Computed values

DFT-r2SCAN gives RuIrCuAg [P4mm] (remark: doubtful) a mean Fermi velocity of 4.363 10⁵ m/s. DFT-r2SCAN gives cubic K₂Te [Fm3̄m, #225] a mean electron effective mass of 0.32 electron masses. PET-OMat-S (machine-learned potential) predicts that Nb3CN2 [I4/mmm] has a shear modulus (Hill average) of 140.1 GPa, a Young's modulus (Hill average) of 359.2 GPa, an elastic constant C11 of 476.2 GPa, an elastic constant C12 of 283.8 GPa, an elastic constant C13 of 109.9 GPa and an elastic constant C33 of 520.5 GPa. DFT-PBEsol gives rutile GeO₂ a bulk modulus of 231 GPa. When it is measured, the bulk modulus is 258 GPa (rutile, K' assumed 7). DFT-PBEsol gives trigonal Pt₂Al₃ [P3̄m1, #164] (at p = 5 GPa) a resistivity times mean free path, ρλ (along c) of 27.17 10⁻¹⁶ Ω m². DFT-PBEsol predicts that tetragonal TiNb₂Ru₃ [P4/mmm, #123] has a formation energy of -0.37 eV per atom. PBEsol+SOC predicts that cubic ZrGa₂Al [Fm3̄m, #225] has a density of states within about 0.2 eV of the Fermi level of 0.898 states/eV per atom and a mean Fermi velocity of 4.579 10⁵ m/s. GW (G₀W₀@LDA) gives rhombohedral BaTiO3 [R3m] (at 5 GPa) a theoretical band gap of 3.53 eV. As measured, BaTiO3 (P4mm) has a band gap of 3.3 eV (n-type). DFT-r2SCAN predicts that Tl [P63/mmc] has a theoretical band gap of 0.00 eV. Experimentally, Tl (P63/mmc) has a band gap of 0 eV (a metal, no gap). PBEsol on HSE06 bands + spin-orbit coupling predicts that wurtzite ZnS [P6₃mc, #186] (at p = 16 GPa) has an electron mobility at 300 K (mean over directions) of 292.1 cm²/(V s), an electron mobility at 300 K (along c) of 300.0 cm²/(V s), a hole mobility at 300 K (mean over directions) of 71.22 cm²/(V s), a hole mobility at 300 K (in the basal plane) of 82.45 cm²/(V s) and a hole mobility at 300 K (along c) of 48.77 cm²/(V s). When ZnS (cubic, F-43m) at ambient pressure is measured, the hole mobility is 0.001 m²/(V s), or 10 cm²/(V s) (298 K). When ZnS (phase not stated) at ambient pressure is measured, the electron mobility is 0.014 m²/(V s), or 140 cm²/(V s) (300 K, highest observed) and the hole mobility is 10 cm²/(V s) (300 K, high-purity). When ZnS (wurtzite, P63mc) at ambient pressure is measured, the electron mobility is 165 cm²/(V s) (along c, drift mobility). When ZnS (β, zincblende, F-43m) at ambient pressure is measured, the hole mobility is 10 cm²/(V s). GLLB-SC gives InAlN2 [R-3m] a theoretical band gap of 3.17 eV. Experiment gives Al0.5In0.5N (alloy, wurtzite, P63mc) an optical gap of 2.56 eV (film, sputtered on sapphire, degenerate n-type 10^20-10^21 cm-3, Burstein-Moss shifted). DFT-PBEsol gives Nb3Ir [Pm-3n] a Poisson's ratio (Hill average) of 0.304, a longitudinal speed of sound in a polycrystal of 5.739 km/s, a transverse speed of sound in a polycrystal of 3.048 km/s and an elastic Debye temperature of 397.1 K. In the lab, it shows a Debye temperature of 409 K (A15). DFT-r2SCAN predicts that tetragonal HfSiC₂ [P4̄m2, #115] (+0.75% biaxial strain parallel to (001)) has a lattice constant a of 3.324 Å, a lattice constant c of 4.762 Å, a density of 7.277 g/cm³, a mean distance to the nearest neighbour of 2.002 Å, a shortest distance from Si to its first shell of neighbours of 1.956 Å and a longest distance from Si to its first shell of neighbours of 1.956 Å. DFT-HSE06 gives hexagonal diamond Si [P63/mmc] a theoretical band gap of 1.09 eV. As measured, it has a band gap of 1.2 eV (4-layer polytype, optical transmission). DFT-PBE predicts that rock-salt ScSb (+1% biaxial strain parallel to (110)) has a density of states within about 0.2 eV of the Fermi level of 0.181 states/eV per atom, a mean Fermi velocity of 6.495 10⁵ m/s, an energy relative to the unstrained cell of 1.709 meV/atom, a mean in-plane stress, positive in tension of 1.176 GPa, a Drude plasma energy (mean over directions) of 2.712 eV and a resistivity times mean free path, ρλ (mean over directions) of 44.01 10⁻¹⁶ Ω m². DFT (LDA) predicts that tetragonal Sn₂GeSi [P4̄m2, #115] has a formation energy of 0.10 eV per atom. DFT-PBEsol predicts that rhombohedral ZrTaSi₂ [R3̄m, #166] has an elastic constant C13 of 125.8 GPa, an elastic constant C33 of 177.0 GPa, an elastic constant C44 of 111.8 GPa, a Drude plasma energy (mean over directions) of 4.395 eV, a Drude plasma energy (in the basal plane) of 4.435 eV and a Drude plasma energy (along c) of 4.312 eV. PET-OMAD-S (machine-learned potential) predicts that cubic BaH₂ [Fm3̄m, #225] has a shear modulus (Hill average) of 19.41 GPa, a Young's modulus (Hill average) of 48.21 GPa, an elastic constant C11 of 52.14 GPa, an elastic constant C12 of 20.69 GPa, an elastic constant C44 of 22.33 GPa and a Poisson's ratio (Hill average) of 0.242. DFT (LDA) gives cubic TiCu₂Ga [Fm3̄m, #225] a bulk modulus of 168 GPa. DFT-PBEsol gives tetragonal Ti₂VCN₂ [I4mm, #107] (in the Ti₂HfCN₂ lattice) a mean distance to the nearest neighbour of 2.120 Å and a mean distance from the V site to its 6 nearest neighbours of 2.172 Å. DFT-PBEsol gives rhombohedral Al₄C₃ (-1% biaxial strain parallel to (0001)) (remark: without LO-TO splitting) a highest zone-center phonon frequency of 858 cm⁻¹. Experimentally, unstrained Al4C3 (R-3m) has a highest zone-centre phonon of 864.4 cm⁻¹ (powder, Raman). PET-OMAD-S (machine-learned potential) predicts that AlB2-type ScB2 [P6/mmm] (at 5 GPa) (remark: without LO-TO splitting) has a highest zone-center phonon frequency of 795 cm⁻¹. DFT-PBE predicts that ZnTe [F-43m] (-1.5% biaxial strain in the (001) plane) has a volume of 29.1 Å³ per atom. Experimentally, unstrained ZnTe (F-43m) has a volume of 28.22 Å³/atom (diffraction). GW (G₀W₀@PBE) predicts that C [Fd-3m] (-1.6% biaxial strain in the (001) plane) has a theoretical band gap of 5.28 eV. Experimentally, unstrained C (diamond, Fd-3m) has a band gap of 5.45 eV (298 K). PBE+D4 gives CdTl2Te4 [I-4] a volume of 35.9 Å³ per atom. PET-OMAD-S (machine-learned potential) predicts that tetragonal Cd₂ZnSe₃ [I4̄m2, #119] has a shear modulus (Hill average) of 18.72 GPa, a Young's modulus (Hill average) of 50.40 GPa, an elastic constant C11 of 84.07 GPa, an elastic constant C12 of 30.90 GPa, an elastic constant C13 of 47.57 GPa and an elastic constant C33 of 71.38 GPa. DFT-r2SCAN gives tetragonal TiSiC₂ [P4̄m2, #115] a hole mass (harmonic mean over directions) of 1.234 m_e. DFT-PBE predicts that tetragonal Mo₂TaWN₂ [P4mm, #99] has a density of states within about 0.2 eV of the Fermi level of 0.360 states/eV per atom. PET-OMAD-S (machine-learned potential) predicts that cubic AgCuAl [F4̄3m, #216] has a longitudinal speed of sound in a polycrystal of 3.992 km/s, a transverse speed of sound in a polycrystal of 1.145 km/s and an elastic Debye temperature of 152.6 K. r²SCAN+D3(BJ) predicts that CdZnSSe [P3m1] has a theoretical band gap of 1.16 eV. In experiments on Cd0.5Zn0.5S0.5Se0.5 (wurtzite, P63mc), the band gap is 2.45 eV (film, 300 K, optical transmission). DFT-r2SCAN predicts that epsilon-ZrH₂ [I4/mmm, #139] has a volume of 9.2 Å³ per atom. In experiments on ZrH2 (I4/mmm), the volume is 9.09 Å³/atom (diffraction). DFT-PBEsol gives hexagonal Ta₂WN₃ [P6̄, #174] (in the Ta₂NbN₃ lattice) a mean distance to the nearest neighbour of 2.075 Å and a mean distance from the W site to its 6 nearest neighbours of 2.147 Å.